DFT results

crystal	symmetry	case	theory	remark	result	experiment
Cd2SnO4	Pbam	Se substituting for O (5-fold site), 1 in 16	DFT-HSE06	-	calculated widest gap near the Fermi level 1.301 eV; calculated gap between filled and empty levels 1.301 eV	-
Sr2SnO4	Cmce	vanadium incorporated on the Sr sublattice, 8.33% V	DD-PBE0	doubtful	calculated widest gap near the Fermi level 3.139 eV	undoped Sr2SnO4 (Cmce): optical gap = 4.6 eV (roughly, at an unstated temperature, by optical absorption)
KBiSSe	R3m	neutral S-on-Se antisite, 28-atom cell	SG4	-	calculated widest gap near the Fermi level 1.236 eV; calculated gap between filled and empty levels 1.236 eV	-
Sc3GaO6	Cmc2_1	neutral vacancy on the Ga sublattice, 40-atom cell	r²SCAN+D3(BJ)	-	calculated widest gap near the Fermi level 3.444 eV; calculated gap between filled and empty levels 0.780 eV	-
Ba2LaTaO6	R-3	-	DFT (LDA)	-	calculated widest gap near the Fermi level 3.607 eV; calculated gap between filled and empty levels 3.607 eV	-
cubic TiS2	-	Ir incorporated on the Ti sublattice, 1 in 16	GFN1-xTB (tight binding)	-	calculated widest gap near the Fermi level 0.245 eV; calculated gap between filled and empty levels 0.000 eV	TiS2 (P-3m1): band gap = 0.3 eV (give or take 0.1, an indirect gap, at an unstated temperature, by angle-resolved photoemission, on a nearly stoichiometric sample)
Zr3GeO8	I-42m	Si substituting for O (4-fold site), 1 in 16	DFT-HSE06	-	calculated widest gap near the Fermi level 1.806 eV; calculated gap between filled and empty levels 1.806 eV	-
Sr3ScRhO6	R-3c	-	DD-PBE0	-	calculated widest gap near the Fermi level 4.673 eV; calculated gap between filled and empty levels 4.673 eV	-
GaAl5P5As	Pm	Sb incorporated on the P sublattice (site 3 of 5), 1 in 10	DFT-HSE06	-	calculated widest gap near the Fermi level 1.700 eV; calculated gap between filled and empty levels 1.700 eV	-
Li2AgBiCl6	R3	-	DFT-r2SCAN	-	calculated widest gap near the Fermi level 3.411 eV; calculated gap between filled and empty levels 3.411 eV	-
In6ReO12	R-3	-	HISS	doubtful	calculated widest gap near the Fermi level 2.085 eV	-
In6As5Sb	C2	-	HISS	-	calculated widest gap near the Fermi level 0.554 eV; calculated gap between filled and empty levels 0.554 eV	-